First-principles data

TiMoC2 (I41/amd) by DFT-r2SCAN → volume 10.2 Å³/atom
Mn4NbS8 (Cm) by DFT-r2SCAN → volume 19.8 Å³/atom
HgS (Cmcm) by r²SCAN+rVV10 → volume 25.9 Å³/atom; vs experimental value: HgS (F-43m): volume = 25.05 Å³/atom (diffraction)
Tl2SbCl5 (C2) by HSEsol → volume 37.0 Å³/atom
C3Mo2Ti (P-3m1) by DFT-r2SCAN → volume 10.2 Å³/atom
As2S3 (P4_132) by DFT-r2SCAN → volume 43.6 Å³/atom; vs experimental value: As2S3 (P21/c): volume = 23.38 Å³/atom (diffraction)
Cs2LiVF6 (I4/mmm) by r²SCAN+rVV10 → volume 15.6 Å³/atom
NOP (I2_12_12_1) by DFT-r2SCAN → volume 12.4 Å³/atom